AgGa₆Sn intermetallic [Amm2] by MACE-MPA-0 (machine-learned potential) -> V/N 20 Å3/atom
HgCd4Se5 [I-4] by DFT-LDA -> V/N 28 Å3/atom
ZnGeP₂ [Pmm2] by HSE06 hybrid DFT -> V/N 20 Å3/atom; vs expt.: ZnGeP2 (I-42d): volume = 20.05 Å³/atom (diffraction)
HfPtCuIn [F-43m] by SevenNet-0 (machine-learned potential) -> V/N 17 Å3/atom
AsOF [Cc], +3% biaxial strain in the (100) plane by r2SCAN+D3(BJ) -> V/N 17 Å3/atom
gallium aluminum antimonide Ga₂AlSb₃ [Cm] by DFT (PBEsol) -> V/N 29 Å3/atom
C₂H₈INOGe [P1̄], at p = 4.5 GPa by HSE06+D3 -> V/N 10 Å3/atom
Ca₃ZnTaNbO₉ [P3m1] by MACE-MPA-0 (machine-learned potential) -> V/N 13 Å3/atom
Zr3W2 [I4/mmm], -0.8% uniaxial strain along [001] by r2SCAN meta-GGA -> V/N 20 Å3/atom
Al4GeO4 [Cmc21] by r2SCAN meta-GGA -> V/N 15 Å3/atom
TlSiTe₃ [C2/m] by DFT-LDA -> V/N 30 Å3/atom
Mn₂PbAl intermetallic [P4/mmm] by MACE-MPA-0 (machine-learned potential) (remark: doubtful: it relaxed to a cell whose proportions differ from the given one's by over 8%) -> V/N 18 Å3/atom